DFT results

compound, space group, case, method, remark, computed bandgap energy [eV], observed
Sc2OS2, P4/nmm, +3.6% biaxial strain in the (001) plane, HSEsol, -, 0.83, -
Nb2PtCo3, R-3m, "+2% uniaxial strain along [1-100], other dimensions held", MS1, -, 0.00, -
C5H5NTe3, P-1, -1.2% biaxial strain in the (001) plane, HISS, -, 0.97, -
La6PAs5, C2/m, -, hybrid DFT (HSE06), doubtful: the gap is so narrow that the bands may be crossed or inverted, 0.02, -
Pb2TiO4, I4/mmm, on the lattice of Ca2TiO4, DFT (PBEsol), -, 0.80, -
trinickel silicide, Fm-3m, -, r2SCAN+rVV10, -, 0.00, "Ni3Si (Pm-3m): band gap 0 eV (metallic, no gap)"
ZnRhTe, F-43m, -, SOGGA, -, 0.00, -
Pd5S5O3, Cm, on the lattice of Ni5S5O3, DFT (LDA), -, 0.00, -
MoRu4Cu, I422, -, DFT (r2SCAN), -, 0.00, -
Y3InS6, Cmc21, -0.75% uniaxial strain along [100], hybrid DFT (HSE06), -, 3.02, -
alpha-Zn2V2O7, C2/c, -, DFT (PBEsol), -, 2.44, -
HfZrGeO6, P3m1, -, HSEsol, -, 3.64, -
VPO5, P42/mbc, +1% uniaxial strain along [001], hybrid DFT (HSE06), -, 3.40, -
BaAl2Ti2O8, P-3, -, HSEsol, -, 6.48, -
NaAu3HfTe4, P-43m, +1.2% biaxial strain in the (001) plane, DFT (PBEsol), -, 0.50, -
K2LiBi, Cmcm, -, B3LYP, -, 1.36, -
orthorhombic magnesium silicon nitride, Pna21, "+1.6% uniaxial strain along [001], other dimensions held", DD-RSH-CAM, -, 6.26, "unstrained MgSiN2 (wurtzite-type superstructure, orthorhombic, Pna21): band gap 5.6 eV (powder, X-ray absorption and emission spectroscopy)"
HfTiN2O, I4mm, -, MS-B86bl, -, 1.28, -
Ag2CrO2, P-3m1, spins up-up-down, DFT (r2SCAN), -, 0.00, -
ordered Ta0.5Nb0.5C, P-6m2, at 10 GPa, hybrid DFT (HSE06), -, 0.00, -
orthorhombic zinc silicon nitride, Pna21, -, DD-RSH-CAM, -, 5.52, -
SbInF6, R-3, -, DFT (r2SCAN), -, 3.58, -
Rb2MnF5, P4/mmm, on the lattice of Cs2MnF5, DFT (PBEsol), -, 0.23, -
Y4SnAsS2, P2/m, -, WC, -, 0.00, -
Ag2MnSeO6, R3, spins parallel, hybrid DFT (HSE06), -, 1.69, -
C16H16N2S4, P-1, at 4 GPa, HSE06+D3, -, 2.58, -
ordered Ba0.25Sr0.25Ca0.5ZnGe, C2/m, -, DFT (LDA), -, 0.00, -
LiNbIrAl, F-43m, -, hybrid DFT (HSE06), -, 0.67, -
RuRh2Al3, P4/mmm, -, DFT (PBEsol), -, 0.00, -
ordered BeSn0.5Ge0.5P0.5As1.5, P1, at 1 GPa, r2SCAN50, -, 3.30, -
ordered NbSnS3.5Se0.5, P3m1, at 1 GPa, HISS, -, 0.00, -
Si3GeC2, Cmc21, +1% uniaxial strain along [100], HSEsol, -, 1.65, -